Computed values

formula	space group	case	experimental value	theory	remark	result
ordered CdS$_{0.5}$Se$_{0.5}$	P3m1	substitutional Mg on the Cd site (Mg$_{\mathrm{Cd}}$) (site 3 of 6), sublattice concentration 1/18	-	MACE-MPA-0 (machine-learned potential)	-	substitutional energy -1.41 eV
α-molybdenum(IV) telluride	-	substitutional As on the Te site (As$_{\mathrm{Te}}$), sublattice concentration 1/16	-	LDA	doubtful: it includes the strain energy of another functional's geometry	substitutional energy 0.70 eV
1T-SnSSe	-	two-dimensional crystal, 1-layer slab	-	PBE+D3(BJ)	doubtful	conduction band minimum below the vacuum level 5.36 eV
TiVSi4	Amm2	(010) surface, 7.0 Å film	-	PBE	-	surface energy γ 1.76 J m-2
ordered Mg$_{0.5}$Zn$_{0.5}$O	Pm	-	Mg0.5Zn0.5O (alloy, P63mc): band gap 4.5 eV (film)	HSE06	-	computed largest spacing between adjacent energy levels near the Fermi level 3.364 eV; computed HOMO-LUMO gap 3.364 eV
PbCdSeTe (11$\bar{2}$0) surface	R3m	8.7-Å-thick slab	-	HSE06@PBE	-	conduction band minimum below the vacuum level 3.24 eV
Fe$_{2}$CoNiB$_{4}$	Pm	-	-	SevenNet-l3i5 (machine-learned potential)	-	formation enthalpy -0.36 eV atom⁻¹
TiRuO$_{4}$ (100) surface	P$\bar{4}$2$_{1}$m	4.6-Å-thick slab	-	r2SCAN	-	surface energy γ 1.46 J m-2
TaRu$_{2}$Al (110) surface	P4/mmm	6.5-Å-thick slab	-	PBEsol	-	DOS near E$_{F}$ (about ±0.2 eV) 0.753 states/eV per atom
SiGe3N4O2	P1	neutral Ge vacancy (site 3 of 3), 30-atom cell	-	r2SCAN	doubtful	cell spin magnetic moment 4 μ_B
ordered YAlGe$_{0.5}$Si$_{0.5}$	C2/m	-	-	LDA	-	DOS near E$_{F}$ (about ±0.4 eV) 0.316 states/eV per atom
HfSSe	P-3m1	sheet, 2 layers	-	LDA	-	energy of cleavage 0.22 J m-2
Y3InP4	Pm-3m	-	-	LDA	-	DOS near E$_{F}$ (about ±0.4 eV) 0.250 states/eV per atom
TaInSe2	P3m1	neutral In vacancy, 36-atom cell	-	PBE	-	DOS near E$_{F}$ (about ±0.4 eV) 0.433 states/eV per atom
Mg3B2O6	Pnnm	In substituting for Mg (site 2 of 2), 1 in 12	-	PBEsol	-	computed largest spacing between adjacent energy levels near the Fermi level 3.149 eV; computed HOMO-LUMO gap 0.000 eV
As2Se3	C2/m	sheet, 2 layers	bulk As2Se3 (phase not stated): smallest direct gap 2.0 eV (single crystal, 300 K, optical absorption)	HSE06	-	computed minimum direct energy gap 1.249 eV